Calculated properties

rock-salt CdS [Fm-3m] was studied in HSE06+D3, where its HSE06 maximum zone-center phonon frequency without the non-analytical term correction equals 155 cm^-1, its fraction of the total IR intensity in the strongest line (HSE06) equals 100 %, its integrated molar absorption coefficient of the strongest IR line at the HSE06 level equals 975 km/mol per formula unit, its ΣI_IR/V (all modes, HSE06) equals 25.10 km/mol per Å³ and its strongest IR-active phonon frequency from the HSE06 hybrid functional equals 155 cm^-1. Experimentally, CdS (F-43m) has a highest zone-centre phonon of 246 cm⁻¹ (film, 4.1 nm, 100 K, in situ resonant Raman).
cerium(IV) germanate (CeGeO4) [I41/amd] was studied in DFT-HSE06, where its HSE06 maximum zone-center phonon frequency without the non-analytical term correction equals 847 cm^-1, its HSE06 differential Raman cross section per unit volume of the most intense peak above 50 cm⁻¹ equals 422.7 10⁻⁹ per cm and steradian, its HSE06 differential Raman cross section per unit volume summed over all non-LO lines above 50 cm⁻¹ equals 1261.4 10⁻⁹ per cm and steradian, its area of the most intense Raman band as a percentage of the total spectral area (HSE06) equals 34 % and its dominant Raman peak frequency from the HSE06 hybrid functional equals 773 cm^-1.
triclinic bismuth nickelate was studied in DFT-HSE06, where its HSE06 maximum zone-center phonon frequency without the non-analytical term correction equals 589 cm^-1, its HSE06 differential Raman cross section per unit volume of the most intense peak above 50 cm⁻¹ equals 2483.3 10⁻⁹ per cm and steradian, its HSE06 differential Raman cross section per unit volume summed over all non-LO lines above 50 cm⁻¹ equals 11748.7 10⁻⁹ per cm and steradian, its area of the most intense Raman band as a percentage of the total spectral area (HSE06) equals 21 % and its dominant Raman peak frequency from the HSE06 hybrid functional equals 586 cm^-1.
Cu5O2(AsO4)2 [P-1] was studied in DFT-HSE06, where its HSE06 maximum zone-center phonon frequency without the non-analytical term correction equals 870 cm^-1, its integrated molar absorption coefficient of the strongest IR line at the HSE06 level equals 1301 km/mol per formula unit, its ΣI_IR/V (all modes, HSE06) equals 45.93 km/mol per Å³, its fraction of the total IR intensity in the strongest line (HSE06) equals 14 % and its strongest IR-active phonon frequency from the HSE06 hybrid functional equals 781 cm^-1.
Within HSE06+D3, As4Se3 [Pnma] is found to have a HSE06 maximum zone-center phonon frequency without the non-analytical term correction of 295 cm^-1, a HSE06 differential Raman cross section per unit volume of the most intense peak above 50 cm⁻¹ of 20468.2 10⁻⁹ per cm and steradian, an area of the most intense Raman band as a percentage of the total spectral area (HSE06) of 56 %, a HSE06 differential Raman cross section per unit volume summed over all non-LO lines above 50 cm⁻¹ of 36700.4 10⁻⁹ per cm and steradian and a dominant Raman peak frequency from the HSE06 hybrid functional of 240 cm^-1.
beryllium hydroxide (Be(OH)2) [P212121] was studied in HSE06+D3, where its HSE06 maximum zone-center phonon frequency without the non-analytical term correction equals 3601 cm^-1, its fraction of the total IR intensity in the strongest line (HSE06) equals 20 %, its integrated molar absorption coefficient of the strongest IR line at the HSE06 level equals 826 km/mol per formula unit, its ΣI_IR/V (all modes, HSE06) equals 118.17 km/mol per Å³ and its strongest IR-active phonon frequency from the HSE06 hybrid functional equals 3542 cm^-1.
SrLaMgSbO6 [Pc] was studied in DFT-HSE06, where its HSE06 maximum zone-center phonon frequency without the non-analytical term correction equals 727 cm^-1, its integrated molar absorption coefficient of the strongest IR line at the HSE06 level equals 825 km/mol per formula unit, its ΣI_IR/V (all modes, HSE06) equals 57.34 km/mol per Å³ and its fraction of the total IR intensity in the strongest line (HSE06) equals 11 %.
Within HSE06+D3, magnesium tetraboride (MgB4) [Pnma] is found to have a HSE06 maximum zone-center phonon frequency without the non-analytical term correction of 1195 cm^-1, a fraction of the total IR intensity in the strongest line (HSE06) of 28 %, an integrated molar absorption coefficient of the strongest IR line at the HSE06 level of 396 km/mol per formula unit, a ΣI_IR/V (all modes, HSE06) of 33.24 km/mol per Å³ and a strongest IR-active phonon frequency from the HSE06 hybrid functional of 148 cm^-1.
Lu2TiO5 [Cmcm] was studied in DFT-HSE06, where its HSE06 maximum zone-center phonon frequency without the non-analytical term correction equals 768 cm^-1.
Cd5Te4S [R3m] was studied in DFT-HSE06, where its HSE06 maximum zone-center phonon frequency without the non-analytical term correction equals 267 cm^-1, its integrated molar absorption coefficient of the strongest IR line at the HSE06 level equals 390 km/mol per formula unit, its ΣI_IR/V (all modes, HSE06) equals 5.18 km/mol per Å³ and its fraction of the total IR intensity in the strongest line (HSE06) equals 23 %.
Within DFT-HSE06, Bi3ScS6 [R-3] is found to have a HSE06 maximum zone-center phonon frequency without the non-analytical term correction of 341 cm^-1, an integrated molar absorption coefficient of the strongest IR line at the HSE06 level of 1842 km/mol per formula unit, a ΣI_IR/V (all modes, HSE06) of 29.55 km/mol per Å³ and a fraction of the total IR intensity in the strongest line (HSE06) of 24 %.
TiGeO4 [I41/amd] was studied in DFT-HSE06, where its HSE06 maximum zone-center phonon frequency without the non-analytical term correction equals 957 cm^-1, its HSE06 differential Raman cross section per unit volume of the most intense peak above 50 cm⁻¹ equals 652.7 10⁻⁹ per cm and steradian, its HSE06 differential Raman cross section per unit volume summed over all non-LO lines above 50 cm⁻¹ equals 2177.6 10⁻⁹ per cm and steradian and its area of the most intense Raman band as a percentage of the total spectral area (HSE06) equals 30 %.
Within DFT-HSE06, potassium iodate (KIO3) [R3c] is found to have a HSE06 maximum zone-center phonon frequency without the non-analytical term correction of 829 cm^-1, an integrated molar absorption coefficient of the strongest IR line at the HSE06 level of 1393 km/mol per formula unit, a ΣI_IR/V (all modes, HSE06) of 22.51 km/mol per Å³, a fraction of the total IR intensity in the strongest line (HSE06) of 67 % and a strongest IR-active phonon frequency from the HSE06 hybrid functional of 760 cm^-1.
Ni3O(OH)4 [P-3m1] was studied in HSE06+D3, where its HSE06 maximum zone-center phonon frequency without the non-analytical term correction equals 3896 cm^-1, its fraction of the total IR intensity in the strongest line (HSE06) equals 50 %, its integrated molar absorption coefficient of the strongest IR line at the HSE06 level equals 2387 km/mol per formula unit, its ΣI_IR/V (all modes, HSE06) equals 51.15 km/mol per Å³ and its strongest IR-active phonon frequency from the HSE06 hybrid functional equals 503 cm^-1.
Within DFT-HSE06, SnGeO4 [I-4] is found to have a HSE06 maximum zone-center phonon frequency without the non-analytical term correction of 918 cm^-1, an integrated molar absorption coefficient of the strongest IR line at the HSE06 level of 1594 km/mol per formula unit, a ΣI_IR/V (all modes, HSE06) of 30.27 km/mol per Å³, a fraction of the total IR intensity in the strongest line (HSE06) of 45 % and a strongest IR-active phonon frequency from the HSE06 hybrid functional of 837 cm^-1.
AuCrS2 [R-3m] was studied in DFT-HSE06, where its HSE06 maximum zone-center phonon frequency without the non-analytical term correction equals 435 cm^-1.
TiGeO3 [R-3] was studied in HSE06+D3, where its HSE06 maximum zone-center phonon frequency without the non-analytical term correction equals 726 cm^-1, its fraction of the total IR intensity in the strongest line (HSE06) equals 26 %, its integrated molar absorption coefficient of the strongest IR line at the HSE06 level equals 2003 km/mol per formula unit and its ΣI_IR/V (all modes, HSE06) equals 112.80 km/mol per Å³.
Within HSE06+D3, lead metagermanate (PbGeO3) [R-3] is found to have a HSE06 maximum zone-center phonon frequency without the non-analytical term correction of 743 cm^-1, a fraction of the total IR intensity in the strongest line (HSE06) of 56 %, an integrated molar absorption coefficient of the strongest IR line at the HSE06 level of 2369 km/mol per formula unit, a ΣI_IR/V (all modes, HSE06) of 57.49 km/mol per Å³ and a strongest IR-active phonon frequency from the HSE06 hybrid functional of 491 cm^-1.